DFT results

We ran DFT (PBEsol) on Sc2GaAl2N5 in I-4m2 and found that its elastic constant C13 is 144.1 GPa, its elastic constant C33 is 227.3 GPa, its elastic constant C44 is 69.11 GPa, its Poisson's ratio (Hill average) is 0.340, its longitudinal speed of sound in a polycrystal is 8.078 km/s and its transverse speed of sound in a polycrystal is 3.981 km/s.
When InMgP in P3m1, no. 156 is calculated with DFT (PBEsol), the volume is 22 Å³ per atom.
We ran HSE03 on RhSiY in P4/nmm, no. 129 and found that its computed band gap is 0.0 eV.
When Li4Co in I4/m is calculated with PBEsol+DMFT, the largest lasting moment of a d shell in the paramagnet is 1.314 μB, the largest instantaneous moment of a d shell is 1.672 μB and the mass enhancement of the quasiparticles is 4.491.
When PdIn in Pm-3m is calculated with r2SCAN meta-GGA (remark: without LO-TO splitting), the highest zone-center phonon frequency is 140 cm⁻¹.
We ran HSE06 hybrid DFT on B$_4$CaTi in P6/mmm, no. 191 and found that its bulk modulus is 183 GPa.
We ran MS-B86bl on Al$_2$C$_4$TaTi$_5$ in P3m1, no. 156 and found that its density of states within about 0.4 eV of the Fermi level is 0.317 states/eV per atom.
When NiAs-type CrTe in P6$_3$/mmc, no. 194 is calculated with DFT-LDA, the volume is 20 Å³ per atom. In experiments on CrTe (P63/mmc), the volume is 21.31 Å³/atom (diffraction).